First-principles data

In the lab, TaNO (C2/m) shows a = 12.931, b = 3.874, c = 6.698 Å (powder X-ray diffraction, on the paper's own axes).
Task: estimate the HSE06 result for TaNO [C2/m] (+0.8% biaxial strain in the (100) plane).
Answer: lattice constant a 12.97 Å, lattice constant b 3.884 Å, lattice constant c 6.760 Å, density 8.656 g/cm³, mean distance to the nearest neighbour 1.946 Å and shortest distance from O to its first shell of neighbours 1.917 Å

Q: What does PBEsol give for NiPt2Zr3 [P2_1/m, no. 11]?
A: The lattice constant a is 5.347 Å, the lattice constant b is 4.239 Å, the lattice constant c is 9.540 Å, the density is 11.18 g/cm³, the mean distance to the nearest neighbour is 2.719 Å and the β of the conventional cell is 96.72 °.

Experimentally, SnSe2 (trigonal, P-3m1) has a density of 6.01 g/cm³.
Task: estimate the r²SCAN+D3(BJ) result for tin diselenide (SnSe2) [P2_1/c, no. 14].
Answer: lattice constant a 6.343 Å, lattice constant b 18.57 Å, lattice constant c 6.585 Å, density 4.800 g/cm³, mean distance to the nearest neighbour 2.549 Å and β of the conventional cell 99.15 °

Q: What does r²SCAN give for Al2N5Sc2Y [R3m, no. 160] ((0001) plane strained biaxially by -1%)?
A: The lattice constant a is 3.095 Å, the lattice constant c is 38.40 Å, the density is 4.737 g/cm³, the mean distance to the nearest neighbour is 2.175 Å, the shortest distance from Al to its first shell of neighbours is 2.101 Å and the longest distance from Al to its first shell of neighbours is 2.130 Å.

Q: What does r²SCAN give for Al4Co3Pt [P4/mmm, no. 123] (under uniaxial strain of +1.5% in the [110] direction)?
A: The lattice constant a is 2.821 Å, the lattice constant c is 12.18 Å, the density is 8.221 g/cm³, the mean distance to the nearest neighbour is 2.471 Å, the shortest distance from Pt to its first shell of neighbours is 2.667 Å and the longest distance from Pt to its first shell of neighbours is 2.821 Å.

Q: What does r²SCAN+D3(BJ) give for Pt2Se6Sn [C2/m, no. 12]?
A: The lattice constant a is 11.80 Å, the lattice constant b is 3.746 Å, the lattice constant c is 10.36 Å, the density is 7.764 g/cm³, the mean distance to the nearest neighbour is 2.529 Å and the β of the conventional cell is 113.4 °.

Task: estimate the r²SCAN result for CdHgSeTe4Zn3 [Pm, no. 6].
Answer: lattice constant a 7.606 Å, lattice constant b 4.390 Å, lattice constant c 18.14 Å, density 6.085 g/cm³, mean distance to the nearest neighbour 2.641 Å and β of the conventional cell 98.16 °

Q: What does HSE06 give for Hg2Mg3STe4 [R3m, no. 160]?
A: The lattice constant a is 4.496 Å, the lattice constant c is 55.06 Å, the density is 5.253 g/cm³, the mean distance to the nearest neighbour is 2.726 Å, the shortest distance from Te to its first shell of neighbours is 2.764 Å and the longest distance from Te to its first shell of neighbours is 2.830 Å.